formula, space group, system, functional, remark, result, experiment
MgPb₂SSe₂, "Imm2, #44", -, PET-OMat-S (machine-learned potential), -, volume 26.0 Å³/atom, -
WBaO₃, "Pm3̄m, #221", -, r2SCAN, -, density of states within about 0.4 eV of the Fermi level 0.348 states/eV per atom, -
GeO2, Pna21, +1% uniaxial strain along [100], r2SCAN, -, static permittivity 5.1, "unstrained GeO2 (phase not stated): static permittivity 7.44 (in the basal plane, 298 K, infrared)"
WTa, "Pmm2, #25", -, HSE06, doubtful: it includes the strain energy of another functional's geometry, energy of formation 0.07 eV/atom, -
V₃MnSe₈, "P3̄m1, #164", -, r²SCAN+rVV10, doubtful: the cell and its end members may not have kept one structure, energy of mixing from MnSe2 and VSe2 in the P-3m1 structure 3.010 meV/atom, -
HfSnSi₂O₈, "Cmmm, #65", -, PET-OMat-S (machine-learned potential), -, bulk modulus 229 GPa, -
Pd₅Pt, "Cmmm, #65", -, HSE06, -, density of states within about 0.2 eV of the Fermi level 1.208 states/eV per atom, -
Mg2GaSn, I4/mmm, -, HSE06, -, computed band gap 0.00 eV, -
ZnCdTe₂, "Pmm2, #25", -, r2SCAN, without LO-TO splitting, top optical phonon 188 cm-1, -
Pt₃Ta, "Pm3̄m, #221", -, r2SCAN, -, volume 15.7 Å³/atom, Pt3Ta (Pmmn): volume 15.39 Å³/atom (diffraction)
RhPt₃, "Pm3̄m, #221", in the Mn₃Rh lattice, HSE12, -, lowest optical phonon at the zone centre (negative if imaginary) 228.8 cm⁻¹, -
Co₃NiGeSi₃, "R3, #146", -, LDA, -, density of states within about 0.2 eV of the Fermi level 0.395 states/eV per atom, -
AlNi₆Zr, "P4/mmm, #123", -, MACE-MPA-0 (machine-learned potential), -, elastic constant C44 114.5 GPa; Poisson's ratio (Hill average) 0.284; longitudinal speed of sound in a polycrystal 6.071 km/s; transverse speed of sound in a polycrystal 3.332 km/s; elastic Debye temperature 478.8 K, -
NiAuP, "P4/nmm, #129", -, vdW-DF3-opt1, -, density of states within about 0.2 eV of the Fermi level 0.667 states/eV per atom, -
AlB, "R3̄m, #166", -, r2SCAN, -, bulk modulus 150 GPa, -
ZnMoV₂, "P4/nmm, #129", -, r²SCAN+D3(BJ), -, net moment 0.26 μB/atom, -